Calculated properties

compound; space group; system; method; remark; highest zone-center phonon [cm-1]; measured
TaCu3; Fm-3m; -; EAM (force field); without LO-TO splitting; 228; -
PbH3BrClF; Pnma; -; rVV10; without LO-TO splitting; 1820; -
Ge3ZnS4; R-3m; -; DFT-PBEsol; without LO-TO splitting; 267; -
PbGe4S3Te2; I4mm; -; SevenNet-0 (machine-learned potential); without LO-TO splitting; 242; -
Ni3P4PdZr3; #6; -; PET-OMat-S (machine-learned potential); without LO-TO splitting; 380; -
Ni2PdSn; #123; -; PET-OMat-S (machine-learned potential); without LO-TO splitting; 236; -
C2H4Sb4; Cc; at 1.5 GPa; PET-MAD-S 1.6+D3(BJ) (machine-learned potential); without LO-TO splitting; 3043; -
AlCu2Pt2Ti3; #25; -; EAM (force field); without LO-TO splitting; 282; -
C20H14N2O8; #2; at 4 GPa; SevenNet-l3i5+D3(BJ) (machine-learned potential); without LO-TO splitting; 3253; -
CO2; Pbcn; at 3 GPa; r2SCAN+D3(BJ); without LO-TO splitting; 2418; CO2 (alpha-CO2 (cubic), Pa-3): highest zone-centre phonon = 2344 cm⁻¹ (film, 65 K, infrared transmission spectroscopy)
Co3PdS4Se4; #12; -; rVV10; without LO-TO splitting; 306; -
Ge2SeTe; -; sheet, -1.5% biaxial strain in its plane; DFT-PBEsol; without LO-TO splitting; 224; -